Calculated properties

Q: What does PET-OMAD-S (machine-learned potential) give for InAgLi2 [F-43m]?
A: The shear modulus (Hill average) is 18.77 GPa, the Young's modulus (Hill average) is 49.94 GPa, the elastic constant C11 is 57.79 GPa, the elastic constant C12 is 44.49 GPa, the elastic constant C44 is 36.40 GPa and the Poisson's ratio (Hill average) is 0.330.

Q: What does PET-OMAD-S (machine-learned potential) give for RhCu3 [Pm-3m]?
A: The shear modulus (Hill average) is 56.68 GPa, the Young's modulus (Hill average) is 153.9 GPa, the highest zone-centre vibration of the computed cell is 248.1 cm⁻¹, the energy of mixing from Rh and Cu in the Fm-3m structure is 62.59 meV/atom, the Poisson's ratio (Hill average) is 0.357 and the longitudinal speed of sound in a polycrystal is 5.006 km/s.

Task: estimate the SevenNet-0 (machine-learned potential) result for AlIn2N2P [I-4m2] (remark: doubtful: it relaxed to a cell whose proportions differ from the given one's by over 8%).
Answer: shear modulus (Hill average) 14.62 GPa, Young's modulus (Hill average) 41.75 GPa, elastic constant C11 139.3 GPa, elastic constant C12 52.39 GPa, elastic constant C13 88.99 GPa and elastic constant C33 135.5 GPa

Task: estimate the PBEsol result for Zn2TeS [P-4m2].
Answer: shear modulus (Hill average) 27.91 GPa, Young's modulus (Hill average) 72.81 GPa, highest zone-centre vibration of the computed cell 272.6 cm⁻¹, energy of mixing from ZnTe and ZnS in the F-43m structure 63.08 meV/atom, Poisson's ratio (Hill average) 0.304 and longitudinal speed of sound in a polycrystal 4.384 km/s

Q: What does MACE-MPA-0 (machine-learned potential) give for WNbMo2 [Fm-3m]?
A: The shear modulus (Hill average) is 122.5 GPa, the Young's modulus (Hill average) is 325.6 GPa, the elastic constant C11 is 570.5 GPa, the elastic constant C12 is 190.7 GPa, the elastic constant C44 is 90.65 GPa and the Poisson's ratio (Hill average) is 0.329.

Task: estimate the LDA result for AlScP2 [P3m1].
Answer: shear modulus (Hill average) 16.06 GPa, Young's modulus (Hill average) 45.03 GPa, elastic constant C11 106.7 GPa, elastic constant C12 56.85 GPa and elastic constant C13 63.11 GPa

Task: estimate the PET-OMAD-S (machine-learned potential) result for Ag3LiBr4 [Pm-3m].
Answer: shear modulus (Hill average) 10.77 GPa, Young's modulus (Hill average) 29.88 GPa, highest zone-centre vibration of the computed cell 137.4 cm⁻¹, energy of mixing from AgBr and LiBr in the Fm-3m structure 6.495 meV/atom, Poisson's ratio (Hill average) 0.387 and longitudinal speed of sound in a polycrystal 3.124 km/s

Q: What does PET-OMAD-S (machine-learned potential) give for NiAs-type VP?
A: The shear modulus (Hill average) is 122.1 GPa, the Young's modulus (Hill average) is 295.3 GPa, the elastic constant C11 is 238.3 GPa, the elastic constant C12 is 86.36 GPa, the elastic constant C13 is 141.5 GPa and the elastic constant C33 is 383.1 GPa.

Q: What does PET-OMAD-S (machine-learned potential) give for Pt2TeS [Fmmm]?
A: The shear modulus (Hill average) is 19.17 GPa, the Young's modulus (Hill average) is 53.96 GPa, the highest zone-centre vibration of the computed cell is 337.7 cm⁻¹, the Poisson's ratio (Hill average) is 0.408, the longitudinal speed of sound in a polycrystal is 3.453 km/s and the transverse speed of sound in a polycrystal is 1.363 km/s.

As measured, NaF (Fm-3m) has a shear modulus of 31 GPa (polycrystal, 298 K), a Young's modulus of 76.99 GPa (NaCl structure, polycrystal, 298 K, Voigt-Reuss-Hill average of single-crystal constants, from single-crystal elastic constants), a C11 of 108.5 GPa (4.2 K), a C12 of 24.2 GPa (single crystal), a C44 of 28.1 GPa (295 K) and a Poisson's ratio of 0.24 (cubic, polycrystal, 293 K).
Task: estimate the PBEsol result for rock salt NaF.
Answer: shear modulus (Hill average) 31.49 GPa, Young's modulus (Hill average) 77.74 GPa, elastic constant C11 102.8 GPa, elastic constant C12 21.77 GPa, elastic constant C44 26.59 GPa and Poisson's ratio (Hill average) 0.234

As measured, CaO (B1, Fm-3m) at ambient pressure has a C12 of 62.4 GPa (single crystal, 295 K). As measured, CaO (Fm-3m) at ambient pressure has a Young's modulus of 200 GPa (ceramic) and a C11 of 226.2 GPa (298 K, quoted from Dragoo and Spain). As measured, CaO (NaCl type, Fm-3m) at ambient pressure has a C44 of 81 GPa (single crystal, 298 K). As measured, CaO (rock salt, Fm-3m) at ambient pressure has a shear modulus of 74 GPa (273 K, Hill average of single-crystal constants, ultrasonic pulse) and a Poisson's ratio of 0.218 (298 K, Hill average of single-crystal constants, pulse ultrasonics).
Q: What does PET-OMAD-S (machine-learned potential) give for rock salt CaO (under 16 GPa)?
A: The shear modulus (Hill average) is 92.00 GPa, the Young's modulus (Hill average) is 234.6 GPa, the elastic constant C11 is 366.9 GPa, the elastic constant C12 is 77.05 GPa, the elastic constant C44 is 67.30 GPa and the Poisson's ratio (Hill average) is 0.275.

Task: estimate the PET-MAD-S 1.6 (machine-learned potential) result for YScInN3 [P3m1].
Answer: shear modulus (Hill average) 105.6 GPa, Young's modulus (Hill average) 263.3 GPa, elastic constant C11 338.5 GPa, elastic constant C12 98.59 GPa, elastic constant C13 83.50 GPa and elastic constant C33 351.9 GPa

Task: estimate the PBEsol result for SnSi3 [Fmm2] (+1% biaxial strain parallel to (001)).
Answer: shear modulus (Hill average) 35.29 GPa, Young's modulus (Hill average) 89.81 GPa, energy relative to the unstrained cell 1.794 meV/atom, mean in-plane stress, positive in tension 1.219 GPa, Poisson's ratio (Hill average) 0.272 and longitudinal speed of sound in a polycrystal 5.760 km/s

Task: estimate the PBEsol result for antiperovskite Ca3NSb (-1.6% uniaxial strain parallel to [001]).
Answer: shear modulus (Hill average) 54.79 GPa, Young's modulus (Hill average) 128.5 GPa, energy relative to the unstrained cell 2.368 meV/atom, uniaxial stress, positive in tension -2.167 GPa and Poisson's ratio (Hill average) 0.172

Q: What does PBEsol give for zinc blende MgSe?
A: The shear modulus (Hill average) is 14.97 GPa, the Young's modulus (Hill average) is 40.67 GPa, the energy relative to the rocksalt structure is 50.59 meV/atom, the Poisson's ratio (Hill average) is 0.358 and the longitudinal speed of sound in a polycrystal is 4.544 km/s.

Q: What does PET-OMAD-S (machine-learned potential) give for ZnCd2Te3 [I-4m2]?
A: The shear modulus (Hill average) is 16.69 GPa, the Young's modulus (Hill average) is 44.31 GPa, the elastic constant C11 is 68.22 GPa, the elastic constant C12 is 23.34 GPa, the elastic constant C13 is 36.14 GPa and the elastic constant C33 is 56.55 GPa.